PBEsol run on zinc sulphide [Cmc21] finished: volume = 19.3 Å^3/atom; vs experimental value: ZnS (4-layer polytype, P63mc): volume 19.81 Å³/atom (diffraction)
PBEsol run on ordered Sc0.75In0.25N [R-3m] finished: volume = 11.5 Å^3/atom